Calculated properties

formula  symmetry  case  theory  remark  theoretical band gap [eV]  measured
ordered SnSe0.5Te0.5  -  atomically thin sheet  HSE06  -  1.26  -
Au1 Cd4  I4/m  lattice parameters set to AuAg4 values  r2SCAN+SOC  -  0.00  -
Ba2 Bi2 Zn1  Ibam  -  HSE06  -  0.58  -
Gd4SnPTe2  P2/m  -  HSE06  -  0.00  -
Na2AgCoCl6  P-3m1  -  r²SCAN  -  1.31  -
Ga1 Y4 Zn3  R-3m  +3.6% strain along the [1-100] axis, no transverse cell relaxation  r²SCAN  -  0.00  -
Al5 Ga2 Sb7  R3m  -  optB88-vdW  -  0.61  -
Mg1 Pb1 Sn1 Te3  C2/m  C2-ordered, unlike-pair fraction 57%  HSE06  doubtful: a label or description may not fit the structure that was computed  0.79  -
MgLaPtIn3  Pmma  -3% biaxial strain in the (001) plane  r²SCAN  -  0.00  -
Cd3 Se2 Sn2 Te3  C2/m  under biaxial strain of +1.5% in the (001) plane  HSE06  -  0.00  -
C6H4ClAs3  P-1  -  LDA  -  0.96  -
C6H8Cl2N2Ni  P2/c  external pressure of 1.5 GPa  HSE06  -  3.63  -
β-Be3N2  -  under biaxial strain of +1.5% in the (0001) plane  r²SCAN  -  4.10  Be3N2 (Ia-3): band gap 3.8 eV (film, ellipsometry)
B1 Fe3  I-42m  under biaxial strain of -3.6% in the (100) plane  MVS  -  0.00  -
Ag1 Al3 Ti1  P3m1  external pressure of 10 GPa  LAK  -  0.00  -
Mo3 Ti5  P4/mmm  -  LDA  -  0.00  Ti0.625Mo0.375 (alloy, bcc, Im-3m): band gap 0 eV (a metal, no gap)